Simulation summary

Compound  Symmetry  Method  Computed band gap [eV]  expt.
SrAu2O4  I41/a  r2SCAN+rVV10  1.96  -
Al2SiTe  I-42d  DD-RSH-CAM with spin-orbit coupling  1.53  -
BiICl2  C2/m  r2SCAN+rVV10  2.93  -
SrMn2Sb2  P-3m1  HSE06  0.87  -
LiCuAl2O4  I-4  HSE06  2.73  -
LaSnBi  P4/nmm  r2SCAN  0.00  -
Zr3SnO8  P-43m  DD-r2SCANH with spin-orbit coupling  6.43  -
Sb12SiO20  I23  HSE06  3.38  -
Bi8GaIr7O32  P1  r2SCANh  0.00  -
SbSiTe3  R-3  HSE06  1.15  band gap = 0.6 eV (powder, optical absorption edge)
ZrSe3  P21/m  DD-RSH-CAM with spin-orbit coupling  1.03  optical gap = 1.2 eV (ZrSe3 type, optical absorption)
MgGa2Te4  P-3m1  r2SCAN+rVV10  0.28  -